crystal  symmetry  system  functional  remark  result  expt.
B2 CoGa  Pm-3m  -  DFT-PBEsol  without LO-TO splitting  ω$_{max}$(Γ) 244 1/cm  -
tetragonal Y$_{2}$LuAlO  P4/mmm  at 15 GPa  DFT-PBEsol  -  min. optical phonon freq. at Γ (imag. as negative) 135.1 1/cm  -
orthorhombic W$_{3}$S$_{8}$O  Cmmm  -  vdW-DF-cx  -  D(E) averaged from about 0.4 eV below to about 0.4 eV above E$_{F}$ 0.541 states/eV per atom  -
orthorhombic MgCdSSe  Pmm2  +0.8% biaxial strain in the (010) plane  DFT-PBEsol  -  average volume per atom 26 Å^3/atom  -
rhombohedral ScCuO$_{2}$  -  +1.5% biaxial strain in the (11-20) plane  PBEsol+U  -  calculated band-gap energy 2.9 eV  unstrained ScCuO2 (3-layer polytype, R-3m): optical gap = 3.88 eV (powder, UV-vis absorption spectra)
hexagonal TiNbGaC  P$\bar{6}$m2  -  DFT-PBEsol  without LO-TO splitting  ω$_{max}$(Γ) 659 1/cm  -
MgGeO$_{3}$ ilmenite  -  +0.5% uniaxial strain along [0001]  DFT-PBEsol  without LO-TO splitting  ω$_{max}$(Γ) 683 1/cm  unstrained MgGeO3 (R-3): highest zone-centre phonon = 719 cm⁻¹ (powder, 293 K, Raman spectroscopy)
half-Heusler HfRhBi  -  -  GW (G₀W₀@r2SCAN)  -  calculated band-gap energy 0.5 eV  -
trigonal Ba$_{2}$Rh  P$\bar{3}$m1  -  DFT-r2SCAN  -  formation energy -0.2 eV per atom  -
rhombohedral Ti$_{2}$Hf$_{5}$C$_{7}$  R3m  -  B3LYP  without LO-TO splitting  ω$_{max}$(Γ) 757 1/cm  -
tetragonal Ag$_{2}$CdSiSe$_{4}$  I$\bar{4}$2m  +0.5% uniaxial strain along [001]  B3LYP+SOC  -  average volume per atom 27 Å^3/atom  -
cubic CrCo$_{2}$Zn  Fm$\bar{3}$m  -  PBEsol+DMFT  -  maximum long-time d-shell magnetic moment in the paramagnetic phase 1.904 μ_B; maximum short-time (τ = 0) d-shell moment 2.672 μ_B; quasiparticle mass renormalisation 2.842  -
trigonal Lu$_{3}$GeS$_{2}$  P$\bar{3}$m1  on the lattice of Sc3GeS2  DFT-PBEsol  -  ρ × λ parallel to the c axis 21.72 10⁻¹⁶ Ω m²  -
PbBr2  P3m1  -  DFT (LDA)  -  calculated minimum direct energy gap 2.296 eV  PbBr2 (Pnma): band gap = 4.1 eV (8 K, two-photon excitation spectroscopy)
Cs2K2OIBr  I4mm  -  MACE-MPA-0 (machine-learned potential)  -  min. optical phonon freq. at Γ (imag. as negative) 32.10 1/cm  -
hexagonal MoAs  P$\bar{6}$m2  -  LAK  -  D(E) averaged from about 0.4 eV below to about 0.4 eV above E$_{F}$ 0.422 states/eV per atom  -
rhombohedral Sr$_{2}$TeBr$_{2}$  R$\bar{3}$m  +2.25% uniaxial strain along [0001], other dimensions held  rVV10  -  min. optical phonon freq. at Γ (imag. as negative) 52.23 1/cm  -
tetragonal TiAgAl$_{5}$  P4/mmm  -  EAM (force field)  -  min. optical phonon freq. at Γ (imag. as negative) 92.02 1/cm  -
tetragonal HfZr$_{4}$Cu  P4/mmm  -  DFT-r2SCAN  -  D(E) averaged from about 0.2 eV below to about 0.2 eV above E$_{F}$ 1.119 states/eV per atom  -
rocksalt PbSe  -  -0.5% biaxial strain in the (110) plane  GFN1-xTB (tight binding)  -  average volume per atom 26 Å^3/atom  unstrained PbSe (Fm-3m): volume = 28.45 Å³/atom (120 K, diffraction)
rhombohedral RbCa$_{2}$O$_{6}$I  R$\bar{3}$  -  SevenNet-l3i5 (machine-learned potential)  -  single-crystal elastic constant C44 30.58 GPa; max. Γ phonon freq. (computed cell) 687.1 1/cm; Voigt-Reuss-Hill Poisson ratio ν$_{VRH}$ 0.273; longitudinal sound velocity v$_{l}$ (polycrystalline) 5.128 km/s; v$_{t}$ (polycrystal) 2.867 km/s; elastic-constant Debye temperature T$_{D}$ 374.9 K  -
cubic Mn$_{2}$RhIn  F$\bar{4}$3m  -  r2SCAN+rVV10  not the ground state  D(E) averaged from about 0.2 eV below to about 0.2 eV above E$_{F}$ 0.302 states/eV per atom; mean magnitude of the group velocity on the Fermi surface 6.606 10⁵ m/s; spin polarization near the Fermi level 35.25 %; maximum local spin moment 4.048 μ_B  -
In5Al3Sb8  Cm  -  MACE-MPA-0 (machine-learned potential)  -  average volume per atom 34 Å^3/atom  -
tetragonal FePt$_{2}$Sb  I4/mmm  -  SevenNet-l3i5 (machine-learned potential)  -  single-crystal elastic constant C44 40.71 GPa; Voigt-Reuss-Hill Poisson ratio ν$_{VRH}$ 0.416; longitudinal sound velocity v$_{l}$ (polycrystalline) 3.760 km/s; v$_{t}$ (polycrystal) 1.426 km/s; elastic-constant Debye temperature T$_{D}$ 190.8 K  -
tetragonal Li$_{2}$BaP$_{2}$  I4/mmm  -  DFT-HSE06  -  calculated minimum direct energy gap 0.913 eV  -
monoclinic LaPd$_{2}$PtAuAg  Cm  -  DFT-r2SCAN  -  average volume per atom 19 Å^3/atom  -
cubic ZrPt$_{2}$Zn  Fm$\bar{3}$m  -  HSEsol  -  D(E) averaged from about 0.2 eV below to about 0.2 eV above E$_{F}$ 0.386 states/eV per atom; mean magnitude of the group velocity on the Fermi surface 8.422 10⁵ m/s  -
tetragonal NiRh$_{2}$Zn$_{3}$  P4/mmm  -  SevenNet-0 (machine-learned potential)  -  formation energy -0.4 eV per atom  -
Mg4SSe2Te  P-4m2  -  DFT-r2SCAN  doubtful  direction-averaged hole mass m$_{h}$ (harmonic mean) 0.702 m₀  -
calcium gold nitride Ca2AuN  R-3m  -  DFT (LDA)  -  average volume per atom 19 Å^3/atom  Ca2AuN (Cmcm): volume = 19.89 Å³/atom (diffraction)
TiZrP2O  C2/m  -  SevenNet-0 (machine-learned potential)  -  average volume per atom 17 Å^3/atom  -
tetragonal K$_{2}$MgBr$_{2}$I$_{2}$  I4/mmm  -  HSE06+BSE  -  refractive index at 589 nm including excitonic effects 2.008  -